Task: estimate the PBE+D3(BJ) result for delta-GaSe (space group P63mc) (+3% biaxial strain in the (0001) plane).
Answer: atomic volume 25.6 Å³/atom
Experiment gives unstrained GaSe (P63mc) a volume of 24.41 Å³/atom (diffraction).

Task: estimate the PBEsol result for Ni5Al3 (space group Cmmm).
Answer: theoretical bandgap 0.00 eV

Task: estimate the MACE-MPA-0+D3(BJ) (machine-learned potential) result for Ga2AlN3 (space group P3m1) (+4.5% biaxial strain in the (0001) plane) (remark: without LO-TO splitting).
Answer: highest phonon wavenumber at q = 0 (without LO–TO splitting) 722 cm⁻¹

Q: What does SevenNet-l3i5 (machine-learned potential) give for magnetite (Fe3O4) (+2% uniaxial strain along [001])?
A: The total energy per atom referenced to zero strain is 1.447 meV per atom and the uniaxial tensile stress (negative in compression) is 2.089 GPa.

Q: What does PBE+D3(BJ) give for zinc-blende GaAs?
A: The atomic volume is 22.9 Å³/atom.
As measured, GaAs (F-43m) has a volume of 22.59 Å³/atom (diffraction).

Q: What does WC give for CsRbSCl6 (space group P42/mmc)?
A: The effective mass of electrons is 0.59 m0.

Q: What does PBE give for KHF2 (space group I4/mcm) (+1.5% uniaxial strain along [100])?
A: The theoretical smallest valence-to-conduction band gap at the same k-point is 7.718 eV.

Q: What does PBE give for willemite-II Si3N4 (space group I-43d)?
A: The low-frequency dielectric constant is 9.5.
Experiment gives Si3N4 (phase not stated) a static permittivity of 7.5 (300 K).

Q: What does AM05 give for Mn (space group Fm-3m) (at 8 GPa) (remark: doubtful)?
A: The atomic volume is 10.0 Å³/atom.
Experiment gives Mn (I-43m) at ambient pressure a volume of 12.20 Å³/atom (diffraction).

Task: estimate the MACE-MPA-0+D3(BJ) (machine-learned potential) result for MgSiO3 (space group R32) (remark: without LO-TO splitting).
Answer: highest phonon wavenumber at q = 0 (without LO–TO splitting) 827 cm⁻¹
Measurements on MgSiO3 (R-3) find a highest zone-centre phonon of 802 cm⁻¹ (powder, 293 K, Raman spectroscopy).

Q: What does LDA give for AlGa3As4 (space group Cc)?
A: The atomic volume is 22.3 Å³/atom.

Task: estimate the PET-OMat-S (machine-learned potential) result for Y2CoAg (space group P4/mmm).
Answer: single-crystal elastic constant C44 32.93 GPa, νH 0.306, vL (polycrystal) 4.124 km s⁻¹, vt (polycrystal) 2.181 km s⁻¹ and θD^el 261.3 K

Q: What does r²SCAN give for NaLaScNbO6 (space group C2/m) (+1% uniaxial strain along [100])?
A: The atomic volume is 12.8 Å³/atom.

Task: estimate the LDA result for ZnTe (space group P63/mmc).
Answer: atomic volume 27.2 Å³/atom
In the lab, ZnTe (F-43m) shows a volume of 28.22 Å³/atom (diffraction).

Q: What does LDA give for otavite (CdCO3)?
A: The atomic volume is 11.1 Å³/atom.
In the lab, it shows a volume of 11.39 Å³/atom (diffraction).

Q: What does PBE+D2 give for ZnSnO2 (space group P4mm) (at 3 GPa)?
A: The effective mass of electrons is 0.47 m0.

Q: What does PBE give for Na2BiSbO6 (space group R3) (+1% biaxial strain in the (0001) plane)?
A: The effective mass of electrons is 0.42 m0.

Task: estimate the PBE result for Ba2BiTaO6 (space group R-3).
Answer: theoretical bandgap 2.57 eV
As measured, Ba2BiTaO6 (R-3) has a band gap of 3.2 eV (film, 40 nm, optical absorption).

Q: What does PBE+U give for Li3Mn3O4F4 (space group C2/m)?
A: The cell length a is 10.54 Å, the b is 5.797 Å, the unit-cell parameter c is 6.045 Å and the β angle of the conventional unit cell is 123.3 °.

Q: What does LDA give for MoWSe4 (space group P-6m2)?
A: The theoretical bandgap is 0.85 eV.
Experiment gives Mo0.5W0.5Se2 (monolayer, P63/mmc) an optical gap of 1.65 eV (monolayer, 12 K, photoluminescence).

Q: What does PBEsol give for L12 MnNi3 (space group Pm-3m)?
A: The single-crystal elastic constant C44 is 146.2 GPa and the maximum local spin moment is 3.063 Bohr magnetons.
Experiment gives it an ordered moment of 3.18 μB (Cu3Au type, ordered, for Mn, 298 K, neutron diffraction).

Q: What does MACE-MPA-0 (machine-learned potential) give for TaNb2MoCo8 (space group R3m)?
A: The enthalpy of formation is -0.13 eV per atom.

Task: estimate the MACE-MPA-0 (machine-learned potential) result for Hg2ZnSSe2 (space group Cm).
Answer: enthalpy of formation -0.36 eV per atom

Q: What does PBE+D3(BJ) give for PdBr2 (space group C2/c) (+1.2% shear strain between [001] and [010])?
A: The mean nearest-neighbour (NN) spacing is 2.453 Å, the d_min(Pd–first shell) is 2.453 Å and the d_max from Pd to its first coordination shell is 2.455 Å.